## foordite Nb₂SnO₆
vdW-DF2 results
mean atomic volume: 14.1 Å3/atom
measured: volume = 12.87 Å³/atom (diffraction)

## scheelite-type MoCaO₄
BLYP results
shear modulus of a randomly oriented polycrystal: 31.9 GPa
Young's modulus of a randomly oriented polycrystal: 83.0 GPa
Poisson's ratio of a randomly oriented polycrystal: 0.299
C11: 122 GPa
C12: 45.3 GPa
C13: 45.7 GPa
measured: shear modulus = 40 GPa, Young's modulus = 103 GPa, Poisson's ratio = 0.291 (293 K, Hill average from single-crystal elastic constants), C11 = 144 GPa (powellite, single crystal, 298 K), C12 = 64.8 GPa (single crystal, 293 K), C13 = 47 GPa (powellite, single crystal, 298 K)

## alpha-MnS [Fm3̄m]
vdW-DF-cx results
spin moment per Mn atom: 3.28 μ_B
measured: ordered moment = 5 μB (α, for Mn, low temperature, neutron diffraction)

## Sn₄Ba₈S₁₅ [Pca2₁]
DFT (PBE) results
mean atomic volume: 29.9 Å3/atom

## cubic perovskite TiCaO₃
revPBE results
formation energy per atom: -2.91 eV per atom
measured: TiCaO3 (orthorhombic perovskite, Pnma): formation enthalpy = -1660.6 kJ/mol (298 K)

## Cr₂S₃O₁₂ [R3̄]
RPBE results
formation energy per atom: -1.32 eV per atom
measured: formation enthalpy = -695.7 kcal/mol (298 K)

## HgCl₂ [Pnma], after r2SCAN+rVV10 structural relaxation
HISS results
theoretical smallest direct gap: 4.84 eV
measured: band gap = 4.4 eV

## KV2O4(IO3)3 [Ima2]
r2SCAN meta-GGA results
a: 13.806 Å
cell length b: 10.267 Å
c-axis lattice parameter: 8.093 Å
measured: a = 14.136, b = 10.201, c = 8.064 Å (293 K, diffraction, on the paper's own axes)

## Co₃YB₂ [P6/mmm]
LAK results
spin moment per Co atom: 1.01 μ_B

## La3S4 [I-43d]
optB86b-vdW results
net magnetic moment μ: 0.00 Bohr magnetons per atom

## kotoite (Mg₃B₂O₆)
r2SCAN+rVV10 results
formation energy per atom: -2.93 eV per atom

## TiRh [P4/mmm]
r2SCANh results
a: 2.945 Å
c-axis lattice parameter: 6.818 Å
measured: a = 2.988, c = 3.35 Å (diffraction)

## Zn₂SiO₄ [R3̄]
PET-OMat (a learned potential that was trained on PBE), at its own relaxed structure and not DFT's results
mean atomic volume: 12.9 Å3/atom
measured: volume = 12.46 Å³/atom (diffraction)

## CrB-type NbB [Cmcm]
vdW-DF2 results
formation energy per atom: -0.61 eV per atom

## chalcopyrite CuAlS2 [I-42d]
DFT (PBEsol) results
shear modulus of a randomly oriented polycrystal: 36.2 GPa
Young's modulus of a randomly oriented polycrystal: 95.9 GPa
Poisson's ratio of a randomly oriented polycrystal: 0.325
C11: 120 GPa
C12: 74.0 GPa
C13: 77.1 GPa

## chalcopyrite LiGaTe2 [I-42d], on the r2SCAN+rVV10 structure
HLE17 results
theoretical smallest direct gap: 2.09 eV
measured: band gap = 2.31 eV (chalcopyrite)

## hexagonal HfB₂
vdW-DF-cx results
bulk modulus: 260 GPa
measured: bulk modulus = 210 GPa (298 K, derived from measured Young's and shear moduli; common value for TiB2, ZrB2 and HfB2)

## Al₄W [Cm]
r2SCAN meta-GGA results
mean atomic volume: 15.8 Å3/atom

## Mn₃B₄ [Immm]
PBE0 results
spin moment per Mn atom: 3.51 μ_B
measured: ordered moment = 0.44 μB (orthorhombic, for Mn, 4.2 K, Mn II site)

## AuEuSb [P6₃/mmc]
RPBE results
a: 4.786 Å
c-axis lattice parameter: 8.605 Å
measured: a = 4.669, c = 8.486 Å (Ni2In type, powder, X-ray diffraction)

## Tl2SnS3 [C2/m]
vdW-DF-cx results
mean atomic volume: 26.7 Å3/atom
measured: volume = 27.15 Å³/atom (diffraction)

## ZnO
HSE06+D3 results
bulk modulus: 153 GPa
measured: bulk modulus = 139.9 GPa (ultrasonics)

## AgTe [Pnma]
r2SCAN+D4 results
a: 19.930 Å
cell length b: 8.943 Å
c-axis lattice parameter: 4.690 Å
measured: a = 20.1, b = 8.882, c = 4.614 Å (diffraction, on the paper's own axes)

## perovskite GaNdO₃
HSEsol results
remark: 4f levels left out
theoretical smallest direct gap: 5.91 eV
measured: smallest direct gap = 6.29 eV (generalized ellipsometry)